According to PBEsol, Cs2TeO4 (I-42m) has a static dielectric constant κ of 4.
According to PBEsol, Sc4GaN5 (I4/m) has a static dielectric constant κ of 65.
At the r2SCAN level, MoWN4 (Pmm2) shows a static dielectric constant κ of 14.
At the r2SCAN level, MgTe (magnesium telluride) (F4̄3m) (uniaxial strain ∥ [001]: +2%, transverse dimensions constant) shows a static dielectric constant κ of 7. In the lab, unstrained MgTe (β, wurtzite, P63mc) shows a static permittivity of 6.1.
At the PBEsol level, Ba₂AlNbO₆ (barium aluminum niobate) (Fm3̄m) (uniaxial strain ∥ [111]: +3%, transverse dimensions constant) shows a static dielectric constant κ of 33.
At the PBEsol level, Sr2AsBr (R-3m) (+2.4% biaxial strain in the (0001) plane) shows a static dielectric constant κ of 14.
At the PBEsol level, CdZn3W4O16 (P2) (on the lattice of MgZn3W4O16) shows a static dielectric constant κ of 17.
According to r2SCAN+D3(BJ), CsMgTlF4 (I4mm) has a static dielectric constant κ of 16.
At the PBEsol level, Li₇O₂Cl₃ (I4/mmm) (under 1.5 GPa) shows a static dielectric constant κ of 15.
According to r2SCAN+D3(BJ), Ba₂GeSiN₄ (I4̄) has a static dielectric constant κ of 19.
According to r2SCAN, LaTaO₄ (lanthanum orthotantalate) (I4₁/a) has a static dielectric constant κ of 16. Experimentally, LaTaO4 (monoclinic P21/c) has a static permittivity of 21.2 (ceramic, 300 K, infrared reflectivity fit).
According to r2SCAN, RbAuF6 (R-3) has a static dielectric constant κ of 5.
According to r2SCAN, Sn₃GeS₈ (C2) has a static dielectric constant κ of 8.
According to PBEsol, Mg₄SSe₃ (Pm3̄m) has a static dielectric constant κ of 19.
According to r2SCAN+D3(BJ)-ATM, CsTlO2 (R-3m) (-2.25% biaxial strain in the (0001) plane, other dimensions held) has a static dielectric constant κ of 14.
According to PBEsol, RhAuO₂ (R3̄m) (remark: doubtful) has a static dielectric constant κ of 17.
At the PBEsol level, La2LuAlO6 (P21/c) shows a static dielectric constant κ of 26.
According to r2SCAN, Zn₄S₃Se (P4̄m2) (under 4 GPa) has a static dielectric constant κ of 8.
According to r2SCAN+D3(BJ)-ATM, Ca₂SnO₄ (dicalcium stannate) (Pbam) has a static dielectric constant κ of 11.
At the r2SCAN+D3(BJ) level, SnZn₂SiN₄ (I4̄) (under biaxial strain of +2% in the (001) plane) shows a static dielectric constant κ of 11.
At the PBEsol level, chalcopyrite ZnSiSb₂ (remark: doubtful) shows a static dielectric constant κ of 18.
At the r2SCAN level, Cd₃ZnSTe₃ (Cm) (remark: doubtful) shows a static dielectric constant κ of 11.
According to r2SCAN, MgNaRbO₂ (C2/c) (under 20 GPa) has a static dielectric constant κ of 7.
At the r2SCAN level, BiTaNa₂O₆ (R3) ((101̄0) biaxial strain, ε∥ = +1.6%, ε⊥ = 0) shows a static dielectric constant κ of 47.